Simulation summary

Formula  Symmetry  System  Theory  Remark  Result  observed
Bi2RuFeO6  P4/mmm  -  HSE06  -  largest spin moment on one atom 4.158 μB  -
Cs2FeBrF6  I4/mmm  spins ferromagnetic  PBEsol  -  largest spin moment on one atom 4.047 μB  -
tetragonal Rb5RhSO2  P4/mmm  -  DD-r2SCANH  -  largest spin moment on one atom 1.540 μB  -
monoclinic VAu4  C2/m  sheared by +2.4% between the [010] and [100] axes  PBEsol  doubtful: the result may have an error that comes from the set-up or the analysis  largest spin moment on one atom 2.012 μB  unstrained VAu4 (I4/m): ordered moment 1 μB (for V, pulsed-field magnetization)
CoO  F-43m  spins up-up-down-down  r2SCAN+SOC  -  largest spin moment on one atom 2.379 μB; largest orbital moment on one atom, in size 0.079 μB  CoO (Fm-3m): ordered moment 3.8 μB (for Co, bulk)
tetragonal Ba2SrRuS6  I4/m  pressurized to 1.5 GPa  r2SCAN  -  largest spin moment on one atom 0.012 μB  -
tetragonal Co3Al2  P4/mmm  -  r2SCAN  -  largest spin moment on one atom 2.098 μB  -
monoclinic Rb4OsO4  C2/m  -  TPSS  -  largest spin moment on one atom 1.294 μB  -
trigonal KFeO6Cl  P312  pressurized to 5 GPa  PBEsol+SOC  -  largest spin moment on one atom 1.606 μB; largest orbital moment on one atom, in size 0.003 μB  -
rhombohedral Sr2La2NiW2O12  R-3m  -  TASK  -  largest spin moment on one atom 1.673 μB  Sr2La2NiW2O12 (R-3): ordered moment 1.84 μB (for Ni, 1.7 K, neutron powder diffraction)
monoclinic K3CeSb2S8  P2_1/c  -  r2SCAN  -  largest spin moment on one atom 0.992 μB  -
tetragonal GdCu2O4  I4_1/a  -  r2SCAN  -  largest spin moment on one atom 6.957 μB  -
triclinic CuFeBr2I2  P1  +2% biaxial strain in (010), no Poisson relaxation  r2SCAN+rVV10  -  largest spin moment on one atom 3.724 μB; energy relative to the unstrained cell 2.731 meV/atom; mean in-plane stress, positive in tension 0.661 GPa  -
rhombohedral GdTlSe2  R-3m  -  B3PW91  -  largest spin moment on one atom 6.860 μB  -
IrAsO2F6  Cmmm  -  LDA  -  largest spin moment on one atom 1.133 μB  -
monoclinic MnRhCl6  C2  uud state  rev-vdW-DF2  -  largest spin moment on one atom 3.649 μB; energy relative to the parallel start 0.399 meV per Mn atom  -
cubic Rb2MnI6  Fm-3m  -  HSEsol  -  largest spin moment on one atom 4.020 μB  -
rhombohedral VMoF6  R-3  -  EV93  -  largest spin moment on one atom 2.476 μB  -
tetragonal MgV2O4  I4_1/amd  pressurized to 2.5 GPa  BLYP  -  largest spin moment on one atom 1.550 μB  MgV2O4 (I41/amd) at ambient pressure: ordered moment 0.7 μB (for V, neutron diffraction)
rhombohedral MgNiSn2O6  R3  -  r2SCAN+rVV10  -  largest spin moment on one atom 1.694 μB  -
orthorhombic SrCo2O3  Cmmm  -  LAK  doubtful  largest spin moment on one atom 1.003 μB  -
monoclinic TiMn2S6  C2/m  pressurized to 1 GPa  r2SCAN+rVV10  -  largest spin moment on one atom 3.098 μB  -
triclinic Mg2CoAs2O8  P-1  -  HSE06  -  largest spin moment on one atom 2.718 μB  -
trigonal InZnVF6  P312  alternating spin-up and spin-down (10-10) planes  r2SCAN  -  largest spin moment on one atom 1.904 μB; energy relative to the ferromagnetic start 8.38 meV per V atom  -